Calculated properties

| crystal | symmetry | case | method | remark | result | measured |
|---|---|---|---|---|---|---|
| zinc-blende BP | F-43m | -1.5% biaxial strain in the (111) plane | PBEsol | - | hole eff. mass (directional harmonic avg.) 0.287 m_0; strain energy Es 8.223 meV atom⁻¹; mean in-plane stress (negative in compression) -7.264 GPa | - |
| NaH | Fm-3m | - | WC | - | hole eff. mass (directional harmonic avg.) 1.412 m_0 | - |
| zinc-blende ZnSe | - | -1.5% biaxial strain in the (001) plane | AM05 | - | hole eff. mass (directional harmonic avg.) 0.237 m_0; strain energy Es 2.263 meV atom⁻¹; mean in-plane stress (negative in compression) -1.075 GPa | unstrained ZnSe (F-43m): hole mass = 0.6 m_e (density-of-states) |
| antifluorite Rb2S | Fm-3m | +2.25% uniaxial strain along [001], other dimensions held | rSCAN | doubtful | hole eff. mass (directional harmonic avg.) 2.784 m_0 | - |
| BaCO3 (barium carbonate) | R3m | +3% uniaxial strain along [0001] | PBEsol | doubtful | hole eff. mass (directional harmonic avg.) 2.410 m_0 | - |
| K4Cl3F | Pm-3m | - | LDA | doubtful | hole eff. mass (directional harmonic avg.) 3.976 m_0 | - |
| CaMg2Bi2 | P-3m1 | - | PBEsol | - | hole eff. mass (directional harmonic avg.) 0.093 m_0 | hole mass = 0.46 m_e (single crystal, density-of-states mass from room-temperature Seebeck and Hall data) |
| ordered Na1.75Li0.25O | P-43m | - | PBE | doubtful | hole eff. mass (directional harmonic avg.) 1.401 m_0 | - |